{"compound": "NaLiSbNbO6", "space_group": "R3, rhombohedral", "method": "GGA-PBEsol", "remark": "doubtful: it includes the strain energy of another functional's geometry", "ΔH_mix relative to Li2SbNbO6 (R3) and Na2SbNbO6 (R3) [meV per atom]": 17.91}
{"compound": "Heusler TiCo2Sn(1 1 0) slab", "system": "film thickness 6.5 Å", "method": "SevenNet-l3i5 (machine-learned potential)", "surface energy γ [J/m²]": 1.3}
{"compound": "Hf3S5Se", "space_group": "Cm, monoclinic", "system": "two-dimensional structure, 2L", "experiment": "bulk Hf3S5Se (alloy, P-3m1): band gap = 1.73 eV (300 K, optical absorption edge)", "method": "PBE+D3(BJ)", "calculated E_gap [eV]": 0.9}
{"compound": "full-Heusler MnNi2Al(1 1 0) slab", "system": "film thickness 4.0 Å", "method": "LDA", "net spin moment [μ_B/atom]": 1.1}
{"compound": "Al3InAsSb3(11-20) slab", "space_group": "R3m, rhombohedral", "system": "film thickness 8.7 Å", "method": "GGA-PBEsol", "mean nearest-neighbor separation [Å]": 2.572, "slab thickness d between the centres of the outermost atoms [Å]": 7.701, "minimum interatomic distance [Å]": 2.434}
{"compound": "CuSnO2", "space_group": "P4mm, tetragonal", "system": "two-dimensional structure, 1L", "method": "rev-vdW-DF2", "energy of cleavage [J/m²]": 0.2}
{"compound": "CsRb3Pd2Bi2As2", "space_group": "Amm2, orthorhombic", "method": "SevenNet-l3i5 (machine-learned potential)", "volume per atom [Å3/atom]": 38}
{"compound": "ordered In0.5Al0.5N", "space_group": "Cm, monoclinic", "system": "neutral hydrogen at an interstitial site (H_i), biaxial ε_∥ = +1%, (10-10) plane in the ordered lattice's basis, cell size 32 atoms, μ_i at pure-element values", "method": "GGA-PBEsol", "formation energy E_f [eV]": 1.3}
{"compound": "CsNiCl3-type CsCdBr3(10-10) slab", "system": "film thickness 6.6 Å", "method": "LDA", "E_vac − E_CBM [eV]": 2.9}
{"compound": "alpha-Si3N4", "space_group": "P31c, trigonal", "system": "germanium substituting for nitrogen (Ge_N) (site 2 of 4), 1 of 16 replaced", "method": "GGA-PBEsol", "energy of substitution [eV]": 6.8}
{"compound": "Ge2SnSiO8", "space_group": "P1, triclinic", "method": "GGA-PBE", "density [g cm⁻³]": 3.526, "mean nearest-neighbor separation [Å]": 1.729, "lattice constant a [Å]": 5.117, "cell length b [Å]": 5.169, "length of lattice vector c [Å]": 7.479, "average distance from Si to its 4 nearest neighbors [Å]": 1.639}
{"compound": "chalcopyrite AgGaS2", "space_group": "I-42d", "system": "neutral Ag vacancy, 32-atom cell", "method": "SCAN", "remark": "doubtful: the moment doesn't fit the electron count, so bands are partly filled on this k-mesh", "M_tot per cell [Bohr magnetons]": 0.886, "highest spin moment of any atom [Bohr magnetons]": 0.048}
{"compound": "PbSi2Ge3", "space_group": "P3m1, trigonal", "method": "GGA-PBE", "volume per atom [Å3/atom]": 25}
{"compound": "HfTiVN3(0 1 0) slab", "space_group": "Imm2, orthorhombic", "system": "film thickness 6.5 Å", "method": "optB88-vdW", "work function Φ [eV]": 3.0}
{"compound": "HfZr2TiN2(0 1 0) slab", "space_group": "Amm2, orthorhombic", "system": "film thickness 15.4 Å", "method": "vdW-DF-C09", "remark": "doubtful: it includes the strain energy of another functional's geometry", "surface energy γ [J/m²]": 2.7}
{"compound": "Zr2Ga", "space_group": "I4/mcm", "system": "(101) surface, 8.4 Å film", "method": "GGA-PBEsol", "density of states within about 0.2 eV of the Fermi energy [states/eV per atom]": 1.045}
{"compound": "alpha-GeSe", "experiment": "volume = 22.57 Å³/atom (diffraction)", "method": "r2SCAN+rVV10", "volume per atom [Å3/atom]": 24}
{"compound": "Mn3IrN", "space_group": "R-3m, rhombohedral", "method": "PBE+rVV10L", "remark": "not the ground state", "net spin moment [μ_B/atom]": 1.7}
{"compound": "NaNiSe2", "space_group": "C2/c, monoclinic", "method": "GGA-PBE", "volume per atom [Å3/atom]": 22}
{"compound": "ZrO2", "space_group": "Pca21", "system": "(100) surface, 10.6 Å film", "experiment": "ZrO2 (phase not stated): electron affinity = 2.07 eV", "method": "AM05", "E_vac − E_CBM [eV]": 3.1}
{"compound": "Au3CuSn4", "space_group": "C2/m, monoclinic", "method": "PET-OMAD-S (machine-learned potential)", "modulus of rigidity (Hill average) [GPa]": 25.26, "E_Hill [GPa]": 68.95, "Poisson's ratio (Voigt–Reuss–Hill average)": 0.365, "longitudinal sound velocity v_l (polycrystalline) [km s⁻¹]": 3.295, "S-wave velocity of the polycrystalline material [km s⁻¹]": 1.520, "θ_D from the mean sound velocity [K]": 183.5}
{"compound": "Zn2SeTe", "space_group": "P3m1", "system": "neutral Zn-on-Te antisite, 36-atom cell, from the pure elements", "method": "GGA-PBEsol", "formation energy E_f [eV]": 3.1}
{"compound": "Rb2CaSnCl5Br", "space_group": "Amm2, orthorhombic", "method": "PET-OMat-S (machine-learned potential)", "remark": "doubtful: the cell and its end members may not have kept one structure", "ΔH_mix relative to Rb2Ca2Cl5Br (Cmmm) and Rb2Sn2Cl5Br (Cmmm) [meV per atom]": 9.843}
{"compound": "Fe4Ni(1 1 0) slab", "space_group": "I4/m, tetragonal", "system": "film thickness 4.4 Å", "method": "GGA-PBEsol", "mean nearest-neighbor separation [Å]": 2.369, "slab thickness d between the centres of the outermost atoms [Å]": 3.405, "minimum interatomic distance [Å]": 2.364}
{"compound": "CaLaSn", "space_group": "P6_3/mmc, hexagonal", "system": "neutral vacancy on the lanthanum sublattice (V_La), periodic cell with 36 atoms", "method": "GGA-PBE", "density of states within about 0.4 eV of the Fermi energy [states/eV per atom]": 0.699}
{"compound": "Sn3C2Ge", "space_group": "P3m1", "system": "(11-20) surface, 3.7 Å film", "method": "GGA-PBEsol", "calculated min. direct gap [eV]": 0.694}
{"compound": "ZrMoN2", "space_group": "P3m1", "system": "neutral N vacancy, under -0.5% of biaxial strain in the (0001) plane (on the ordered crystal's own axes), 36-atom cell, from the pure elements", "method": "LDA", "remark": "doubtful: it includes the strain energy of another functional's geometry", "formation energy E_f [eV]": 1.6}
{"compound": "YTiAl2O6", "space_group": "R3", "system": "Pb substituting for Al (site 1 of 2), 12.5% Pb", "method": "r²SCAN", "highest spin moment of any atom [Bohr magnetons]": 0.819}
{"compound": "Al3B5As8", "space_group": "Cm", "system": "Si substituting for B (site 1 of 5), 10% Si", "method": "r²SCAN", "lattice constant a [Å]": 12.83, "cell length b [Å]": 3.614, "length of lattice vector c [Å]": 12.31, "⟨d⟩ from the doped site to its 4 NNs [Å]": 2.326, "volumetric strain based on volume per atom [%]": 2.607}
{"compound": "Sn2S3Se", "space_group": "Pmc21", "system": "sheet, 1 layer", "method": "r2SCAN+rVV10", "remark": "doubtful", "IP [eV]": 6.6}
{"compound": "MgTiO3", "system": "thin (0001)-oriented layer, around 9 angstroms thick, outermost titanium swapped out for tin", "method": "LAK", "IP [eV]": 6.0}
{"compound": "HfSSe", "space_group": "C2/m", "method": "optB88-vdW", "hole eff. mass (directional harmonic avg.) [m0]": 0.298}